Computed values

AuYSi (P6_3mc) | DFT (PBE) | mean atomic volume 20.8 Å³/atom [observed: volume = 20.03 Å³/atom (diffraction)]
Hf2CS MAX phase | r2SCAN meta-GGA | mean atomic volume 14.8 Å³/atom
SrLaSb (I4/mmm) | r2SCAN meta-GGA (remark: the magnetic order is undecided) | largest atomic magnetic moment 0.30 μB | volume magnetization μ0M 0.06 T | magnitude of the spin polarisation of the Fermi-level density of states 20 % | energy change from FM to the most stable non-FM ordering 0.0 meV per magnetic atom
SiF6-pillared Zn(pyrazine)2 framework | r²SCAN-D4 | CO2 binding energy 51.1 kJ/mol | C2H2 binding energy 53.5 kJ/mol | Xe binding energy 31.3 kJ/mol
PaTlO3 (Pm-3m) | r2SCAN meta-GGA | E_form -2.95 eV/atom
ZrO2: monoclinic ZrO2 with 2 C and 1 Y added, and 1 Zr removed, in charge state −1, structure 57606f | Our DFT code (PBEsol) | E − E_initial -3.43 eV
Pd on H on 2-plane Si on GaAs(110) | DFT (PBEsol) | log10 of the mid-gap state density 13.82 per eV and cm² | work of separation (WoS) 2.80 J m⁻²
Th2SmN2F5 (P3m1) | r2SCAN meta-GGA | D_calc 8.59 g/cm^3 | energy relative to competing phases 68 meV/atom
Bi2Ca (Cmcm), (010) slab | DFT (PBE) | work function φ 3.57 eV
Mg4SrBaSb4 (P-3m1) | derived from a search for surface states (r²SCAN) | semilocal Eg(surface)/Eg(bulk) 100 %
VZr2As2 (P4/nmm) | r²SCAN+rVV10 | mean atomic volume 17.8 Å³/atom
Al7Ga9O24 (R3) | r2SCAN meta-GGA | hydrogenic donor ionization energy ED 39.56 meV | hydrogenic donor radius 14.8 Å | total (electronic + ionic) dielectric constant ε0 for screening of a point charge 12.2
phoenicochroite (basic lead chromate), Tl on the Pb site | r²SCAN, against HSE06's band edges | deepest defect level measured from the nearest band edge 1.19 eV | defect donor level below the conduction band edge 1.46 eV | acceptor ionization energy 1.19 eV
BeGa2O4 (I-42d) | r2SCAN meta-GGA | mean atomic volume 10.0 Å³/atom
GeClF3 (R3m), (11-20) surface, against: InP | HSE06, with the vacuum from r²SCAN+rVV10 | IP_HSE06 9.68 eV | electron affinity χ calculated with HSE06 3.36 eV
Li3OI (Cmcm), (010) surface | r²SCAN+D4 | valence band maximum below the vacuum level 6.17 eV
GaN with 15% AlN, doped with 10^16.2 cm⁻³ Mg, grown at 950 °C with anion share 1 | VASP (PBEsol) | acceptor depth 0.223 eV
Hg2P3Cl (C2/c) | r²SCAN+rVV10 | magnetic moment per atom 0.00 Bohr magnetons per atom
Th5Ba2Si12 (P6/mmm) | r²SCAN+rVV10 | magnetic moment per atom 0.00 Bohr magnetons per atom
TiN/1.8 nm HfO2/0.7 nm SiO2 (O-plane vacancies: 3, contact-plane vacancies: 4, 2nd plane: 1 C) | DFT (PBEsol) | work of separation (WoS) 9.54 J m⁻²
LiMoO2(PO4) (Fddd) | r2SCAN meta-GGA | mean atomic volume 14.2 Å³/atom [observed: LiMoO2(PO4) (P21/c): volume = 12.47 Å³/atom (293 K, diffraction)]
OsPS (P2_1/c) | r2SCAN meta-GGA | calculated band gap 1.57 eV
NbC/2.2 nm HfO2/0.4 nm SiO2 (cap plane: 1 Al, O-plane vacancies: 3, contact-plane vacancies: 4, 2nd plane: 2 N) | PBEsol interface line-up with HSE06 oxide band edges | effective metal work function 4.77 eV
AlIn3Sb4 system at a strain level of +1.4 percent | VASP (HSE06, coarse mesh) | log₁₀ of the direct e-e-h Auger–Meitner coefficient Cn -28.58 cm⁶/s | log₁₀ of the direct h-h-e Auger–Meitner coefficient Cp -28.83 cm⁶/s | valley offset ΔE from Γ to the lower of X and L 0.412 eV